First-principles data

crystal, space group, case, functional, remark, result, expt.
Pd4GeSi, P-6m2, -, PET-OMat-S (machine-learned potential), -, atomic volume 14.9 Å³/atom, -
SrAl3Ga, F222, -, PET-OMat-S (machine-learned potential), -, atomic volume 22.3 Å³/atom, -
CuScO2, P-6m2, -, PBEsol, -, DOS within ~0.2 eV of EF 0.256 states/eV per atom; average vF 2.144 10⁵ m/s, -
BaSrAsI, R3m, -, PBEsol, -, electron band mass 0.42 m0, -
MgFeO2, P4/mmm, -, r2SCAN, -, net spin moment 0.87 μ_B/atom, -
MnSiN2, Pna2_1, +2.4% equibiaxial strain in (001), PBEsol, doubtful, strain energy per atom 10.69 meV per atom, -
Pb2BiNbO6, Pmm2, -, PBE, -, electron band mass 0.58 m0, -
Mn3GaN, P4/mmm, +3% equibiaxial strain in (001), MACE-MPA-0 (machine-learned potential), not the ground state, atomic volume 11.5 Å³/atom, unstrained Mn3GaN (Pm-3m): volume 11.85 Å³/atom (diffraction)
Bi2WO6, Cmce, "+2% strain along the [001] axis, no transverse cell relaxation", PBE, doubtful, directional harmonic mean hole mass ⟨1/mh*⟩⁻¹ 1.914 m0, -
SnGeSi2O8, Amm2, -, PBE, -, directional harmonic mean hole mass ⟨1/mh*⟩⁻¹ 1.492 m0; total energy with respect to the Pmmm-ordered phase -7.587 meV per atom, -
Co2Ru3Al5, Cmmm, -, PET-OMat-S (machine-learned potential), -, GH 104.5 GPa; Young's modulus E in the Hill approximation 263.9 GPa, -
CoNiAl2, P4mm, -, PBEsol, -, density ρ 5.853 g/cm^3; average nearest-neighbor distance ⟨dNN⟩ 2.390 Å; lattice parameter a 3.039 Å; cell parameter along the c axis 5.272 Å; mean bond length between the Ni site and its 14 nearest neighbours 2.677 Å, -
WTe2, -, "sheet, +1.6% biaxial strain in its plane", r2SCAN, -, electron work function 4.63 eV, -
In3Hg5O4, Cm, -, PBE, -, DOS within ~0.4 eV of EF 0.260 states/eV per atom, -
ScAu2, I4/mmm, same cell size and shape as ScCu2, PBE, -, DOS within ~0.2 eV of EF 0.287 states/eV per atom; average vF 6.269 10⁵ m/s, -
CaCd2As2, P-3m1, -0.5% equibiaxial strain in (0001), PBE, without LO-TO splitting, maximum zone-center phonon frequency (no LO-TO splitting) 180 cm^-1, -